crystal, symmetry, system, method, remark, calculated band gap [eV], measured
ordered Si0.5Ge0.5, P-3m1, -, WC, doubtful: the gap is so narrow that the bands may be crossed or inverted, 0.1, "Si0.5Ge0.5 (alloy, amorphous): optical gap = 1.43 eV (film, hydrogenated a-Si,Ge:H, about 50 at.% Ge, magnetron sputtered, Tauc plot)"
defect chalcopyrite zinc aluminum selenide, -, keeping the CdAl2Se4 lattice, DFT (LDA), -, 1.9, "ZnAl2Se4 (I-4): band gap = 3.52 eV (at 13 K, by optical spectroscopy, on a single crystal)"
NaTl-type NaIn, -, ε_biax = -1.2% in the (001) plane, DFT (PBE), -, 0.0, -
AlBP2, P-4m2, -1.5% biaxial strain in the (110) plane, PBE0@PBE, -, 1.8, -
6H-silicon carbide, P6_3mc, "[0001] axis strained by +3%, remaining dimensions unchanged", PBE0@PBE, -, 3.4, "unstrained SiC (6H, P63mc): band gap = 3.02 eV (indirect)"
GaBAs2, P-4m2, uniaxial strain ε = -3.6% along [110], DFT (PBEsol), -, 0.0, -
cubic boron phosphide, -, uniaxial strain ε = -1% along [111], hybrid DFT (HSE06), -, 2.0, "unstrained BP (zincblende, F-43m): band gap = 2.1 eV (300 K)"
K4ZnAs2, R-3m, ε_biax = +1% in the (0001) plane, HSE06@PBE, -, 1.4, -
Ta2Si (ditantalum silicide), I4/mcm, at a pressure of 4 GPa, DFT (LDA), -, 0.0, "Ta2Si (I4/mcm) at ambient pressure: band gap = 0 eV (metallic, no gap)"
ScAl2N3, P3m1, "[0001] axis strained by +3%, remaining dimensions unchanged", DFT (PBEsol), -, 2.8, -
ZnTe, F-43m, -, DFT (LDA), -, 1.3, "band gap = 2.26 eV (cubic, 300 K)"
2H-germanium carbide, -, at a pressure of 3 GPa, hybrid DFT (HSE06), -, 3.3, -